Within PBEsol, a substitutional Nb impurity at the Ti site in TiSiC2 (P63mc) (1 in 8) is found to have a calculated maximum bandgap in the neighbourhood of the Fermi energy of 0.772 eV and a calculated E_gap (HOMO-LUMO) of 0.000 eV.
A neutral Te-site vacancy (next to 2 Hg and 2 Zn) in HgZn3Se2Te2 (Pmm2) (32-atom cell) was studied in PBEsol, where its calculated maximum bandgap in the neighbourhood of the Fermi energy equals 0.955 eV and its calculated E_gap (HOMO-LUMO) equals 0.955 eV.
HfZrO4 (Pc) was studied in PBE0@PBE, where its calculated maximum bandgap in the neighbourhood of the Fermi energy equals 6.635 eV and its calculated E_gap (HOMO-LUMO) equals 6.635 eV.
Within PBE, a substitutional S impurity at the P site (site 1 of 2) in Al3InGa2P3As3 (Cm) (1 in 9) is found to have a calculated maximum bandgap in the neighbourhood of the Fermi energy of 1.141 eV and a calculated E_gap (HOMO-LUMO) of 0.000 eV.
nitratine (NaNO3) (R-3c) was studied in HSE06@PBE, where its calculated maximum bandgap in the neighbourhood of the Fermi energy equals 5.117 eV and its calculated E_gap (HOMO-LUMO) equals 5.117 eV.
A neutral Ti-site vacancy in rutile titanium dioxide (48-atom cell) was studied in r2SCAN, where its calculated maximum bandgap in the neighbourhood of the Fermi energy equals 1.649 eV and its calculated E_gap (HOMO-LUMO) equals 0.000 eV. In the lab, undoped TiO2 (rutile, P42/mnm) shows a band gap of 3.0 eV (direct).
Within WC, NiAs2O4 (P42/mbc) is found to have a calculated maximum bandgap in the neighbourhood of the Fermi energy of 0.560 eV and a calculated E_gap (HOMO-LUMO) of 0.560 eV.
Within HSE03, Na5MnO4 (Pmn21) (remark: doubtful) is found to have a calculated maximum bandgap in the neighbourhood of the Fermi energy of 2.510 eV.
silicon diselenide (Ibam) was studied in HSE06@PBE, where its calculated maximum bandgap in the neighbourhood of the Fermi energy equals 2.342 eV and its calculated E_gap (HOMO-LUMO) equals 2.342 eV. As measured, SiSe2 (phase not stated) has a band gap of 2.4 eV.
Al4P2AsSb (Pm) was studied in HSE06, where its calculated maximum bandgap in the neighbourhood of the Fermi energy equals 1.357 eV and its calculated E_gap (HOMO-LUMO) equals 1.357 eV.
Within LDA, GeSi5N8 (Pm) is found to have a calculated maximum bandgap in the neighbourhood of the Fermi energy of 3.988 eV and a calculated E_gap (HOMO-LUMO) of 3.988 eV.
A neutral Ge antisite on the Si site (site 1 of 7) in Ge5Si7 (P3m1) (36-atom cell) was studied in PBEsol, where its calculated maximum bandgap in the neighbourhood of the Fermi energy equals 0.255 eV and its calculated E_gap (HOMO-LUMO) equals 0.255 eV.
Within LAK, a substitutional Fe impurity at the Co site in titanium cobalt antimonide (R3m) (under -2% of biaxial strain in the (111) plane (on the ordered crystal's own axes), 12.5% Fe) is found to have a calculated maximum bandgap in the neighbourhood of the Fermi energy of 1.173 eV and a calculated E_gap (HOMO-LUMO) of 0.000 eV.
A substitutional Ag impurity at the Ca site in cotunnite-type calcium fluoride (1 in 8) was studied in HSE06@PBE, where its calculated maximum bandgap in the neighbourhood of the Fermi energy equals 4.930 eV, its calculated E_gap (HOMO-LUMO) equals 2.364 eV, its total magnetic moment per cell equals 1 Bohr magnetons and its maximum local spin moment equals 0.554 Bohr magnetons. Experimentally, undoped CaF2 (Fm-3m) has a band gap of 12.0 eV (298 K).
alpha-germanium nitride was studied in HSE03, where its calculated maximum bandgap in the neighbourhood of the Fermi energy equals 3.489 eV and its calculated E_gap (HOMO-LUMO) equals 3.489 eV.
Within HSE06@PBE, neutral O at an interstitial site in ordered Ge2.5Si0.5N4 (F-43m) (28-atom cell) is found to have a calculated maximum bandgap in the neighbourhood of the Fermi energy of 2.199 eV and a calculated E_gap (HOMO-LUMO) of 2.199 eV.
Within PBE0, a neutral Cl-site vacancy (site 3 of 3) in ordered K0.2Na0.8Cl (Immm) (30-atom cell) is found to have a calculated maximum bandgap in the neighbourhood of the Fermi energy of 5.127 eV and a calculated E_gap (HOMO-LUMO) of 0.000 eV.
Within HSE06@PBE, a neutral Cl-site vacancy in sodium chloride (32-atom cell) is found to have a calculated maximum bandgap in the neighbourhood of the Fermi energy of 4.752 eV, a calculated E_gap (HOMO-LUMO) of 0.840 eV, a total magnetic moment per cell of 1 Bohr magnetons and a maximum local spin moment of 0.014 Bohr magnetons. In the lab, undoped NaCl (Fm-3m) shows a band gap of 8.6 eV (298 K).
InGaAl2P4 (Pm) was studied in HSE06@PBE, where its calculated maximum bandgap in the neighbourhood of the Fermi energy equals 2.052 eV and its calculated E_gap (HOMO-LUMO) equals 2.052 eV.
ScPb2TaO6 (Pmm2) was studied in HSE03, where its calculated maximum bandgap in the neighbourhood of the Fermi energy equals 3.333 eV and its calculated E_gap (HOMO-LUMO) equals 3.333 eV.
SnSSe (P3m1) was studied in PBE+D3(BJ), where its calculated maximum bandgap in the neighbourhood of the Fermi energy equals 0.594 eV and its calculated E_gap (HOMO-LUMO) equals 0.594 eV. As measured, SnSSe (alloy, P-3m1) has a band gap of 1.59 eV (nanostructure, diffuse reflectance).
A neutral C-site vacancy (site 3 of 5) in germanium carbide (P3m1) (30-atom cell) was studied in r2SCAN, where its calculated maximum bandgap in the neighbourhood of the Fermi energy equals 0.679 eV and its calculated E_gap (HOMO-LUMO) equals 0.000 eV.
Within HSE06@PBE, a neutral Al antisite on the Ga site in Ga2AlPAs2 (I-4m2) (30-atom cell) is found to have a calculated maximum bandgap in the neighbourhood of the Fermi energy of 2.091 eV and a calculated E_gap (HOMO-LUMO) of 2.091 eV.
ordered Sn0.5Ge0.5Se (Pmn21) was studied in mBJ (remark: doubtful), where its calculated maximum bandgap in the neighbourhood of the Fermi energy equals 1.055 eV and its calculated E_gap (HOMO-LUMO) equals 1.055 eV.
Within GFN1-xTB (tight binding), a substitutional Sb impurity at the S site (next to 1 Mo and 2 W) in WMoSSe3 (Cm) (1 in 4) is found to have a calculated maximum bandgap in the neighbourhood of the Fermi energy of 0.724 eV and a calculated E_gap (HOMO-LUMO) of 0.000 eV.
Within PBEsol+D3, BeZnO2 (I-42d) is found to have a calculated maximum bandgap in the neighbourhood of the Fermi energy of 2.570 eV and a calculated E_gap (HOMO-LUMO) of 2.570 eV.
alpha-silicon nitride was studied in HSE06@PBE, where its calculated maximum bandgap in the neighbourhood of the Fermi energy equals 6.095 eV and its calculated E_gap (HOMO-LUMO) equals 6.095 eV. In the lab, it shows an optical gap of 5.6 eV (powder, diffuse reflectance edge).
Within HSE06@PBE, a neutral Se-site vacancy (next to 3 W) in MoWS3Se (P3m1) (36-atom cell) is found to have a calculated maximum bandgap in the neighbourhood of the Fermi energy of 1.117 eV and a calculated E_gap (HOMO-LUMO) of 1.117 eV.
Within LAK, O3-NaScO2 (R-3m) is found to have a calculated maximum bandgap in the neighbourhood of the Fermi energy of 4.803 eV and a calculated E_gap (HOMO-LUMO) of 4.803 eV.
A neutral C antisite on the Si site (site 2 of 2) in SnSi5C6 (P31m) (36-atom cell) was studied in PBEsol, where its calculated maximum bandgap in the neighbourhood of the Fermi energy equals 2.179 eV and its calculated E_gap (HOMO-LUMO) equals 2.179 eV.
Within PBE, a substitutional N impurity at the O site (next to 1 V) in TaVO5 (P21/m) (5% N) is found to have a calculated maximum bandgap in the neighbourhood of the Fermi energy of 0.897 eV and a calculated E_gap (HOMO-LUMO) of 0.105 eV.
schafarzikite-type NiSb2O4 was studied in mBJ (remark: not the ground state), where its calculated maximum bandgap in the neighbourhood of the Fermi energy equals 2.360 eV and its calculated E_gap (HOMO-LUMO) equals 2.360 eV.